Calculated properties

SCC-DFTB+LJ (tight binding) run on C34H16 (space group P21/c), -2.25% biaxial strain in the (001) plane finished: calculated energy gap = 1.83 eV
r2SCANh run on TlAlO2 (space group Ima2, #46), on the lattice of TlGaO2 finished: calculated energy gap = 3.76 eV
DFT-PBEsol run on Mg2Zn3STe4 (space group R3m) finished: calculated energy gap = 0.62 eV
DFT-r2SCAN run on AuAl3In2Se8 (space group P-4) finished: calculated energy gap = 0.84 eV
AM05 run on ZrRhAl5 (space group P4/mmm, #123), -0.8% biaxial strain in the (100) plane finished: calculated energy gap = 0.00 eV
PBE0 run on Ba4GeBr10 (space group I4/m, #87) finished: calculated energy gap = 4.75 eV
HSE12 run on Ga3AlN3P (space group Ima2, #46) finished: calculated energy gap = 0.48 eV
CAM-B3LYP run on AgCNS (space group C2/c, #15), +6.75% shear strain between [100] and [010] finished: calculated energy gap = 6.50 eV; vs expt.: AgCNS (C2/c): band gap 3.4 eV (powder, nanostructure, diffuse reflectance)